Calculated properties

Au2GeSiS4 (space group Fmm2) by DFT (PBEsol) => calculated band gap 0.74 eV
Ni2Al3 (space group P63/mmc) by DFT (PBEsol) => density of states within about 0.2 eV of the Fermi level 0.462 states/eV per atom, shear modulus (Hill average) 33.30 GPa, Young's modulus (Hill average) 91.69 GPa, elastic constant C11 159.5 GPa, elastic constant C12 102.3 GPa, elastic constant C13 107.6 GPa [lab value: Ni2Al3 (P-3m1): Young's modulus 229 GPa (nanoindentation)]
Zr2AgSi (space group P4/mmm) by DFT (r2SCAN) => density 7.142 g/cm³, mean distance to the nearest neighbour 2.875 Å, lattice constant a 3.007 Å, lattice constant c 8.188 Å, mean distance from the Si site to its 12 nearest neighbours 2.889 Å
CsRb3TeHI (space group Imm2) by PBEsol+D3(BJ) => hole mass (harmonic mean over directions) 1.134 m_e, energy of mixing from Cs4TeHI and Rb4TeHI in the I4mm structure 18.20 meV/atom